Simulation summary

We ran GGA-PBE on triclinic Co2GeNi2Si3 [P1] ((2+2) SL) and found that its density is 6.594 g/cm³, its mean nearest-neighbour distance is 2.292 Å, its lattice constant a is 5.279 Å, its b is 5.883 Å, its unit cell dimension c is 6.359 Å and its average distance between Ni and its 10 nearest neighbours is 2.535 Å. We ran DFT-LDA on cubic ordered Sn0.5Si0.5O2 [F-43m] and found that its mean atomic volume is 22.4 Å3/atom. We ran TPSS on BAlSb2 [P3m1] and found that its density of states within about 0.4 eV of the Fermi energy is 0.121 states/eV per atom. We ran HSE on a 2D sheet of CrIP (remark: doubtful: this k-mesh is coarse for a metal) and found that its work function φ is 4.72 eV. We ran MACE-MPA-0 (machine-learned potential) on trigonal Ga2InP3 [P3m1] and found that its mean atomic volume is 22.8 Å3/atom. When orthorhombic Co2Fe3MnPt2 [Amm2] is calculated with SevenNet-0 (machine-learned potential) (remark: doubtful: it relaxed to a cell whose proportions differ from the given one's by over 8%), the mean atomic volume is 12.4 Å3/atom. When hexagonal MoS2Se2W [P-6m2] ((4+4) SL) is calculated with GFN1-xTB (tight binding), the computed bandgap energy is 0.52 eV. Experiment gives MoS2Se2W (alloy, P63/mmc) an optical gap of 1.74 eV (nanostructure, UV-Vis absorbance). When trigonal Hg4SSe2Te [P3m1] ((2+2) SL) is calculated with MACE-MPA-0 (machine-learned potential), the formation energy per atom is -0.17 eV per atom. We ran DFT-LDA on trigonal ordered Cd0.5Zn0.5Te [P3m1] and found that its formation energy per atom is -0.37 eV per atom. We ran DFT-LDA on a 2D sheet of Ge2S5Sb2 (bilayer, parallel stacking, S above subsurface S) and found that its E_vac − E_VBM is 5.63 eV. We ran GGA-PBEsol on tetragonal CuFe2Ni [P4/mmm] and found that its density of states within about 0.4 eV of the Fermi energy is 0.835 states/eV per atom, its spin polarization near the Fermi level is -50.98 % and its largest on-site spin moment is 2.662 μ_B. We ran GGA-PBE on tetragonal IrRu [P4/mmm] ((3+3) SL) and found that its c-axis resistivity–mean free path product is 5.448 10⁻¹⁶ Ω m².